DFT results

VO (Cmcm); r2SCAN+U; largest atomic magnetic moment: 2.15 μB; μ_0M: 0.00 T; energy advantage of parallel spin alignment over the best alternative arrangement: -423 meV per magnetic atom
K2Cd4MnO4(ClO4)(OH)8 (P-1); DFT-r2SCAN; modulus of rigidity: 12 GPa; Young's modulus of elasticity: 32 GPa
CaSnNbN3 (Cc), no spin; DFT-r2SCAN; heat of formation: -0.82 eV/atom
Y6O8(O2) (C2/m); DFT-r2SCAN; heat of formation: -3.54 eV/atom
HgNi3SbO8 (R-3m); r2SCAN+U; heat of formation: -1.02 eV/atom
SrB4O7 (P41212); QSGW with the vertex; bandgap E_g (QSGW + vertex): 12.04 eV; minimum direct band gap from QSGW with vertex corrections: 12.39 eV; vs expt.: SrB4O7 (orthorhombic Pmn21): optical gap = 10.33 eV (optical absorption edge)
BaMnO2 (C2/c); DFT-HSE06; theoretical smallest direct band-gap energy E_g,dir: 1.71 eV; theoretical E_g^SOC: 1.53 eV
Li22Cu4O13 (C2/m); the RPA on the volume (on r2SCAN's orbitals); volume in the random-phase approximation: 8.77 Å^3/atom